crystal, symmetry, theory, result, experiment
Y3Co3Ga8, "Immm, #71", r²SCAN, largest atomic magnetic moment 1.74 μ_B; saturation magnetisation μ_0M_s 0.00 T; magnitude of the spin polarisation P at the Fermi energy 0.00 %; min(E_non-FM) − E_FM -28 meV per magnetic atom, -
LiCrS2, P-3m1, r²SCAN, largest atomic magnetic moment 2.72 μ_B; saturation magnetisation μ_0M_s 0.00 T; min(E_non-FM) − E_FM -12 meV per magnetic atom, "ordered moment 2.26 μB (for Cr, powder neutron diffraction)"
ScNi3, "Pm-3m, #221", r²SCAN, largest atomic magnetic moment 0.30 μ_B; saturation magnetisation μ_0M_s 0.15 T; magnitude of the spin polarisation P at the Fermi energy 78 %; min(E_non-FM) − E_FM 19 meV per magnetic atom, -
Ga4NbO8, "C2/m, #12", r²SCAN, largest atomic magnetic moment 0.26 μ_B; saturation magnetisation μ_0M_s 0.00 T; min(E_non-FM) − E_FM -22 meV per magnetic atom, -
Fe2O2(TeO3), "P21/c, #14", r2SCAN+U, largest atomic magnetic moment 3.95 μ_B; saturation magnetisation μ_0M_s 0.00 T; min(E_non-FM) − E_FM -128 meV per magnetic atom, -
Mn23FeO32, "P-1, #2", r2SCAN+U, largest atomic magnetic moment 4.03 μ_B; saturation magnetisation μ_0M_s 0.35 T; min(E_non-FM) − E_FM -50 meV per magnetic atom, -
FeCo3Ga4, "Im-3m, #229", OFR2, largest atomic magnetic moment 0.59 μ_B; saturation magnetisation μ_0M_s 0.03 T; magnitude of the spin polarisation P at the Fermi energy 6 %; min(E_non-FM) − E_FM -4 meV per magnetic atom, -
LaMn2Ge2, "I4/mmm, #139", r²SCAN, largest atomic magnetic moment 3.72 μ_B; saturation magnetisation μ_0M_s 0.00 T; magnitude of the spin polarisation P at the Fermi energy 0.00 %; min(E_non-FM) − E_FM -113 meV per magnetic atom, "ordered moment 3 μB (for Mn, 2 K, neutron diffraction), saturation moment per atom 0.6 μB (ThCr2Si2 type, powder, 4.2 K, at 20 kOe, Faraday method)"
spinel cadmium thiochromite, -, r²SCAN, largest atomic magnetic moment 2.81 μ_B; saturation magnetisation μ_0M_s 0.51 T; min(E_non-FM) − E_FM 13 meV per magnetic atom, "ordered moment 3 μB (normal cubic spinel, single crystal, for Cr, 2 K, SQUID magnetometry), saturation moment per atom 0.8571 μB"
MoSi2-type FeAl2, -, r²SCAN, largest atomic magnetic moment 0.91 μ_B; saturation magnetisation μ_0M_s 0.00 T; magnitude of the spin polarisation P at the Fermi energy 0.00 %; min(E_non-FM) − E_FM -18 meV per magnetic atom, -
KV4O8, I4/m, r²SCAN, largest atomic magnetic moment 0.99 μ_B; saturation magnetisation μ_0M_s 0.41 T; magnitude of the spin polarisation P at the Fermi energy 100 %; min(E_non-FM) − E_FM 16 meV per magnetic atom, -
TaVO4, "Cmmm, #65", HSE06, largest atomic magnetic moment 1.55 μ_B; saturation magnetisation μ_0M_s 0.00 T; min(E_non-FM) − E_FM -4 meV per magnetic atom, -